Computed values

| Crystal | Space group | Case | Method | Remark | Result | expt. |
|---|---|---|---|---|---|---|
| LiI (lithium iodide) | Fm-3m, cubic | +1.5% (001) biaxial strain | HSE06@PBE | - | calculated band gap 5.21 eV | unstrained LiI (rock salt, Fm-3m): band gap 6.1 eV (mostly low-temperature values) |
| BN (boron nitride) | P-6m2, hexagonal | -3% (0001) biaxial strain | rev-vdW-DF2 | - | elastic strain energy 58.82 meV/atom; direction-averaged in-plane stress σip (positive for tension) -37.65 GPa | - |
| B2 CoGa | Pm-3m, cubic | - | DFT-PBEsol | - | density of states N(E) averaged over approximately EF ± 0.2 eV 0.595 states/eV per atom; mean Fermi velocity ⟨vF⟩ 2.768 10⁵ m/s; Hill shear modulus 74.85 GPa; Hill Young's modulus EH 199.8 GPa; stiffness matrix element C11 248.5 GPa; stiffness matrix element C12 177.7 GPa | - |
| ZnGeN2 (zinc germanium dinitride) | R-3m, rhombohedral | -3.6% (0001) biaxial strain | DFT-PBE | without LO-TO splitting | ω_max(Γ) 644 1/cm | unstrained ZnGeN2 (Pna21): highest zone-centre phonon 785.9 cm⁻¹ (single crystal, polarized micro-Raman) |
| zinc-blende indium monophosphide | - | -2.4% uniaxial strain parallel to [111] | DFT-PBE | - | effective mass of electrons 0.04 m₀ | unstrained InP (F-43m): electron mass 0.079 m_e (band edge) |
| PbSnSe2 | R-3m | - | DFT (r2SCAN) | - | calculated band gap 0.00 eV | - |
| Cu1 Ir1 | P4/mmm, tetragonal | - | DFT (r2SCAN) | - | volume per atom 13.0 Å3/atom | - |
| hcp yttrium | P63/mmc, hexagonal | - | DFT (r2SCAN) | - | volume per atom 33.5 Å3/atom | volume 33.79 Å³/atom (diffraction) |
| ZnTe | F-43m | +2% uniaxial strain along [111] | PET-OMAD-S+D3(BJ) (machine-learned potential) | - | volume per atom 27.3 Å3/atom | unstrained ZnTe (F-43m): volume 28.22 Å³/atom (diffraction) |
| SrPt2 | Fd-3m | - | DFT (r2SCAN) | - | electron-phonon resistivity at 300 K 26.8 micro-ohm cm | - |
| Cu3 Pt2 | P-3m1, trigonal | - | DFT-PBEsol | - | cell length a 4.124 Å; unit-cell edge length c 5.016 Å; theoretical density 13.05 g/cm³; average nearest-neighbor distance 2.460 Å | - |
| InAlP2 | P3m1 | - | r2SCAN+rVV10 | - | hole effective mass (harmonic mean over directions) 0.335 m₀ | - |